Simulation summary

Compound, Space group, System, Functional, Remark, Result, expt.
α-scandium, -, -, PBEsol, -, density of states within about 0.4 eV of the Fermi level 1.699 states/eV per atom; shear modulus (Hill average) 34.44 GPa; Young's modulus (Hill average) 86.10 GPa; elastic constant C11 107.1 GPa; elastic constant C12 38.97 GPa; elastic constant C13 29.74 GPa, "shear modulus = 29.4 GPa (α, hcp, 300 K), Young's modulus = 74.4 GPa (CRC handbook value), C11 = 98.1 GPa (α, close-packed hexagonal, single crystal, 300 K), C12 = 39.7 GPa (hexagonal, single crystal, 298 K), C13 = 29.4 GPa (single crystal)"
Mn₂S₃O₈, #15, -, r2SCAN, -, largest spin moment on one atom 4.580 μB, -
SnSi₇C₈, #156, shear strain of +6.75% between the [11-20] and [0001] directions, LDA, -, mean electron effective mass 0.44 electron masses, -
Sb₂GaAs₃, #156, -, PBEsol, -, formation energy 0.09 eV per atom, -
HfO2, Pa-3, -, PET-OMAD-S (machine-learned potential), -, shear modulus (Hill average) 107.7 GPa; Young's modulus (Hill average) 281.4 GPa; elastic constant C11 418.1 GPa; elastic constant C12 154.1 GPa; elastic constant C44 94.00 GPa; Poisson's ratio (Hill average) 0.306, "HfO2 (P21/c): shear modulus = 109.2 GPa (powder, sonic resonance at room temperature); HfO2 (monoclinic, P21/c): Young's modulus = 246 GPa (ceramic, 298 K); HfO2 (phase not stated): Poisson's ratio = 0.2"
PtTe₂ (platinum ditelluride), -, "sheet, ε_biax = +2% in plane", revPBE, -, electron affinity 4.04 eV, -
NbWZr₂Se₈, #156, at p = 6 GPa, GFN1-xTB (tight binding), -, volume 19.4 Å³ per atom, -
CuMnO2, C2/m, -1.5% uniaxial strain along [010], PBEsol, doubtful, mean transverse strain 0.340 %, -
C (carbon), -, sheet, PBEsol, without LO-TO splitting, highest zone-center phonon frequency 1588 cm⁻¹, -
In₄PO₄I, #12, "uniaxially strained by +3% along [100], zero transverse strain", PBEsol, -, "density of states within about 0.2 eV of the Fermi level 0.353 states/eV per atom; energy relative to the unstrained cell 5.459 meV/atom; uniaxial stress, positive in tension 2.994 GPa", -
ZrO2, P42/nmc, -, AM05, -, volume 11.2 Å³ per atom, volume = 11.13 Å³/atom (diffraction)
MgS (magnesium sulfide), #186, relaxed from P63mc, r²SCAN+D3(BJ), -, volume 22.3 Å³ per atom, MgS (Fm-3m): volume = 17.61 Å³/atom (diffraction)
V2O5, -, sheet, HSEsol, -, ionization potential 9.92 eV, -
Cd₅S₂Se₃, #12, -, PBEsol, -, calculated band gap 0.00 eV, -
ZrTiS₂Se₂, -, "sheet, uniaxially strained in-plane by +2%, normal to a shortest lattice vector, remaining dimensions unchanged", PBE+rVV10L, -, work function 5.47 eV, -
CdMnS2, P3m1, on the lattice of CdZnS2, PBEsol, -, mean distance to the nearest neighbour 2.384 Å; mean distance from the Mn site to its 4 nearest neighbours 2.373 Å, -
Ag₄I₃Cl, #221, -, PBE, -, hole mass (harmonic mean over directions) 0.415 m_e; shear modulus (Hill average) 10.14 GPa; Young's modulus (Hill average) 27.83 GPa; elastic constant C11 52.78 GPa; elastic constant C12 28.24 GPa, -
Nb₄P₂O, #187, at p = 8 GPa, PBEsol, -, density of states within about 0.2 eV of the Fermi level 0.467 states/eV per atom, -
VGa₂, #181, -, MACE-MPA-0 (machine-learned potential), -, formation energy -0.13 eV per atom, -
InGaN₂, #8, -, GLLB-SC, -, hole mass (harmonic mean over directions) 0.253 m_e, -
InGa2Al3N6, P3m1, -0.8% biaxial strain in the (10-10) plane, PBE, -, calculated smallest direct gap 1.298 eV, -
alpha-zirconium, #194, -, LDA, -, volume 21.7 Å³ per atom, volume = 23.28 Å³/atom (diffraction)
MnPd, #166, -, RPBE, not the ground state, volume 15.8 Å³ per atom, MnPd (P4/mmm): volume = 14.84 Å³/atom (diffraction)
GaBAsSb, #160, -, PET-OMAD-S (machine-learned potential), -, elastic constant C11 129.8 GPa; elastic constant C12 38.65 GPa; elastic constant C13 39.56 GPa; elastic constant C33 82.26 GPa; elastic constant C44 -11.40 GPa, -
rhombohedral Al4C3, R-3m, -0.8% biaxial strain in the (0001) plane, PBE, -, strain normal to the (0001) plane 0.238 %, -
SnGeSb₄S₈, -, sheet, PBEsol, -, electron affinity 5.12 eV, -
SrRu₂HfO₆, #225, -, TPSS, doubtful: it includes the strain energy of another functional's geometry, formation energy -1.39 eV per atom, -
Sc₄Te₂Se, #166, -3% isotropic strain within the (0001) plane, PET-OMAD-S (machine-learned potential), -, "energy relative to the unstrained cell 13.42 meV/atom; mean in-plane stress, positive in tension -3.103 GPa", -
MgScSe2I, I-4m2, -, r²SCANh, -, calculated smallest direct gap 2.894 eV, -
Ti₃MoS₈, #187, fixed W₃MoS₈ cell, PBE+D3(BJ), -, density of states within about 0.4 eV of the Fermi level 0.276 states/eV per atom, -
Cd₇S₆Se, #160, -, PET-OMAD-S (machine-learned potential), -, lowest optical phonon at the zone centre (negative if imaginary) 20.41 cm⁻¹, -
SrCaCu2O4, P4/mmm, +0.5% biaxial strain in the (001) plane, PBEsol, -, density of states within about 0.2 eV of the Fermi level 0.180 states/eV per atom; energy relative to the unstrained cell 0.616 meV/atom, -